{"compound": "SrP₇(0 0 1) surface", "space_group": "P2₁/c", "system": "P-terminated, with Sr beneath, from the bulk band edges", "method": "HSE", "VBM depth below vacuum [eV]": 4.77}
{"compound": "ordered Mg₀.₅Zn₀.₅Se(1 0 0) surface", "space_group": "Pmc2₁", "system": "ZnSe-terminated, with MgSe beneath, from the bulk band edges", "method": "r2SCAN+rVV10", "VBM depth below vacuum [eV]": 6.51}
{"compound": "indium manganite(101̄1) surface", "space_group": "P6₃/mmc", "system": "terminated by a half layer of In, with 2 O beneath, from the bulk band edges", "method": "r2SCAN+U", "VBM depth below vacuum [eV]": 4.73}
{"compound": "ordered SnSe₀.₇₅S₀.₂₅(1 0 0) surface", "space_group": "Pm", "system": "Sn-terminated, with Se beneath, from the bulk band edges", "method": "r2SCAN+rVV10", "VBM depth below vacuum [eV]": 4.53}
{"compound": "antimony selenide(011̄2) surface", "space_group": "R3̄c", "system": "Se-terminated, with Sb beneath, from the bulk band edges", "method": "HSE", "VBM depth below vacuum [eV]": 4.59, "measured": "Sb2Se3 (orthorhombic, Pbnm setting, Pnma): ionisation energy 5.13 eV ((100) face, XPS valence band edge and secondary electron cut-off)"}
{"compound": "CaBiRuO₆(21̄1̄2) surface", "space_group": "P3̄1c", "system": "O-terminated, with a half layer of CaO₂ and O beneath, from the bulk band edges", "method": "HSE", "VBM depth below vacuum [eV]": 7.06}
{"compound": "CrCoSi(1 0 0) surface", "space_group": "Pnma", "system": "Cr-terminated, with Co beneath, from the bulk band edges", "method": "r²SCAN", "VBM depth below vacuum [eV]": 4.03}
{"compound": "KNd₂CuS₄(1 3 0) surface", "space_group": "Cmcm", "system": "terminated by a half layer of Cu, with K beneath, from the bulk band edges", "method": "r²SCAN", "remark": "4f levels left out", "VBM depth below vacuum [eV]": 4.29}
{"compound": "Sb3AsTe6", "space_group": "P21/m", "system": "(001) surface, ending in Te over Sb, Te and Sb, from the bulk band edges", "method": "r2SCAN+rVV10", "VBM depth below vacuum [eV]": 4.65}
{"compound": "CuSnIrS₄(1 0 1) surface", "space_group": "Imma", "system": "Sn-terminated, with Cu beneath, from the bulk band edges", "method": "HSE", "VBM depth below vacuum [eV]": 4.77}
{"compound": "Sr3CaMnO6", "space_group": "R-3c", "system": "(10-11) surface, ending in O over SrCa, from the bulk band edges", "method": "HSE", "VBM depth below vacuum [eV]": 4.62}
{"compound": "SrAs₂O₆(112̄0) surface", "space_group": "P3̄1m", "system": "terminated by 2 O, with O beneath, from the bulk band edges", "method": "r²SCAN", "VBM depth below vacuum [eV]": 8.02}
{"compound": "β-MgMoO4", "space_group": "C2/m", "system": "(001) surface, ending in 2 O over Mg (out of MgO) and 2 O, from the bulk band edges", "method": "r²SCAN", "VBM depth below vacuum [eV]": 7.91}
{"compound": "ErAsTe(1 0 2) surface", "space_group": "Pnma", "system": "As-terminated, with Te, Te, As and Er beneath, from the bulk band edges", "method": "HSE", "remark": "4f levels left out", "VBM depth below vacuum [eV]": 5.24}
{"compound": "Ce₃Si₂S₈Br(2 0 1̄) surface", "space_group": "C2/c", "system": "S-terminated, with S, S and S beneath, from the bulk band edges", "method": "r²SCAN", "VBM depth below vacuum [eV]": 5.63}
{"compound": "ordered FeSe₁.₅S₀.₅(0 0 1) surface", "space_group": "Pm", "system": "Se-terminated, with Fe and Se beneath, from the bulk band edges", "method": "r²SCAN", "VBM depth below vacuum [eV]": 5.02}
{"compound": "C₁₆H₂₆Cu₂N₄O₁₂(1 0 1̄) surface", "space_group": "P1̄", "system": "terminated by H (out of CH₃O₂), with H (out of H₂O), CH (out of CH₂O), H, C, H, 2 H, H, O, HO (out of CH₂O), C, HO (out of H₂O), C₃N, CH₂O₂ (out of CH₃O₂) and O beneath, from the bulk band edges", "method": "r2SCAN+rVV10", "VBM depth below vacuum [eV]": 4.86}
{"compound": "BaAg₂SnS₄(0 1 1) surface", "space_group": "I222", "system": "terminated by a half layer of Ba, with S beneath, from the bulk band edges", "method": "r²SCAN", "VBM depth below vacuum [eV]": 3.46}
{"compound": "CaCrF₅(0 0 1) surface", "space_group": "C2/c", "system": "terminated by a half layer of CaF, with F beneath, from the bulk band edges", "method": "HSE", "VBM depth below vacuum [eV]": 8.31}
{"compound": "8H-zinc sulfide(101̄0) surface", "space_group": "P6₃mc", "system": "terminated by a half layer of Zn₂S₂, with Zn₃S₃ beneath, from the bulk band edges", "method": "r²SCAN", "VBM depth below vacuum [eV]": 6.57, "measured": "ZnS (phase not stated): ionisation energy 7.5 eV"}
{"compound": "Ta₂Ni₃S₈(0 1 0) surface", "space_group": "Pbam", "system": "S-terminated, with Ni and S beneath, from the bulk band edges", "method": "HSE", "VBM depth below vacuum [eV]": 6.30}
{"compound": "ScInS2", "space_group": "R-3m", "system": "(10-110) surface, ending in S over ScIn, from the bulk band edges", "method": "r²SCAN", "VBM depth below vacuum [eV]": 4.46}
{"compound": "LiTa3O8", "space_group": "P21/c", "system": "(001) surface, ending in O over O, from the bulk band edges", "method": "r²SCAN", "VBM depth below vacuum [eV]": 9.42}
{"compound": "CoSn₂O₅(1 1 0) surface", "space_group": "Cmcm", "system": "terminated by 2 O, with O beneath, from the bulk band edges", "method": "r2SCAN+U", "VBM depth below vacuum [eV]": 6.18}